At the r2SCAN+rVV10 level, Cd3SiO5 (space group P4/nmm) shows a self-trapped hole (STH) binding energy of 0.35 eV and a self-trapped hole (STH) level above E_v of 1.18 eV.

At the r2SCAN+rVV10 level, the (100) surface of Sb2TeS5 (space group P21/m) shows a surface formation energy of 0.18 J m-2.

According to r²SCAN, Cu2RbI3 (space group Pnma) has an electronic contribution to the dielectric constant from r2SCAN of 3.96.

According to DD-r2SCANH with spin-orbit coupling, TaCuRb2S4 (space group Fddd) has a theoretical bandgap of 4.35 eV.

At the r²SCAN level, In2Rh3Hf2 (space group Pn-3m) shows a volume of 18.6 Å^3/atom.

At the r2SCAN+rVV10 level, tetragonal BiOCl (space group P4/nmm) shows a heat of formation of -1.50 eV/atom. Experiment gives it a formation enthalpy of -366.9 kJ/mol (tetragonal, 298 K).

According to r2SCAN+rVV10, HfMgO3 (01-15) (space group R3c) has a surface formation energy of 2.13 J m-2.

At the r²SCAN level, neutral V(Se) in InMg2AgSe4 (space group Cm) (in the selenium-rich limit) shows a formation energy E_f of 1.74 eV.

According to r²SCAN, Li2Pd5Si (space group Cmcm) has a theoretical density of 8.50 g cm⁻³, a cohesive energy of 4.02 eV/atom and a DOS at E_F of 0.418 per eV per atom.

At the r²SCAN level, interstitial H in Ti3Nb2B6 (space group Cmmm) shows a binding energy E_b of one inserted H atom of 0.13 eV, a ΔV_rel(H_i) of 1.6 Å^3 and a change in the cell's net magnetic moment due to a single hydrogen interstitial of 0.00 Bohr magnetons.

According to r²SCAN, ScInB2O6 (space group R-3) has a magnetic moment per atom of 0.00 Bohr magnetons per atom.

According to r²SCAN, Ta2AgTe4 (space group Pm) has a theoretical density of 8.86 g cm⁻³, a ΔE vs. competing phases of 20 meV/atom, a cohesive energy of 4.30 eV/atom and a DOS at E_F of 0.40 per eV per atom.

At the r²SCAN level, PdCr7N16 (space group P-6m2) (remark: the magnetic order is undecided) shows a magnetic moment per atom of 0.08 Bohr magnetons per atom.

According to r2SCAN+rVV10, CuGeAsTe (space group R3m) has a K_0 of 66 GPa.

At the r²SCAN level, Zn7Mo (311) (space group Fm-3m) shows a surface formation energy of 1.35 J m-2.

According to r2SCAN+rVV10, Ag2ZnF4 (space group Pbam) has a theoretical density of 6.61 g cm⁻³, a ΔE vs. competing phases of 1 meV/atom and a cohesive energy of 3.43 eV/atom.

According to r²SCAN, TcZr3 (space group Immm) has a heat of formation of -0.23 eV/atom.

According to r²SCAN, In2IrLa (space group Cmcm) has a G-modulus of 28 GPa and a Young's modulus of 76 GPa.

According to r²SCAN, ZnCd3S4 (110) (space group P-43m) has a r2SCAN molecular adsorption energy of H2 of -0.12 eV.

At the r2SCAN+rVV10 level, BaLi2As (space group Pmmn) shows a magnetic moment per atom of 0.00 Bohr magnetons per atom.

According to r2SCAN, averaged at 300 K, over all directions, CaB2C6 (space group Fmm2) has an average effective mass of holes of 0.26 m0.

According to r²SCAN, Ni3B (space group Pnma) has a heat of formation of -0.24 eV/atom. When it is measured, the formation enthalpy is -88.9 kJ/mol (orthorhombic, 298 K).

At the r²SCAN level, Ag7Cu(P2O7)4 (space group C2) shows a G-modulus of 34 GPa and a Young's modulus of 91 GPa.

According to r2SCAN+rVV10, CrVO4-type TlPO4 has a volume of 12.9 Å^3/atom. In the lab, it shows a volume of 12.73 Å³/atom (diffraction).

According to r²SCAN, scheelite-type WCaO4 has a volume of 13.0 Å^3/atom. Measurements on it find a volume of 13.04 Å³/atom (298 K, diffraction).

According to r²SCAN, Sn5Ti3Hf2O15 (space group Pmm2) has a heat of formation of -2.52 eV/atom.

At the r²SCAN level, the (121) surface of ZrVW (space group Imma) shows a surface formation energy of 2.51 J m-2.

According to r2SCAN+U, CaCoTi(PO4)3 (space group R3c) has a theoretical density of 3.14 g cm⁻³ and a ΔE vs. competing phases of 22 meV/atom.

According to HSE06 with spin-orbit coupling, Bi2InAu3 (space group Cmcm) has a theoretical bandgap of 0.00 eV.

At the HSE level, CdCN2 (space group R-3m) shows a theoretical bandgap of 3.63 eV.

At the G₀W₀@r2SCAN level, hexagonal ZnS (start: r²SCAN) shows a smallest direct energy gap from single-shot GW with r²SCAN orbitals and eigenvalues of 3.77 eV and an energy of the minimum direct gap above E_g in r²SCAN-based G₀W₀ of 0.00 eV. Measurements on ZnS (P63mc) find a band gap of 3.91 eV (2H, 2 K, gap at Gamma).

According to r2SCAN+D4, hexagonal Sb2Te has a G-modulus of 22 GPa and a Young's modulus of 54 GPa.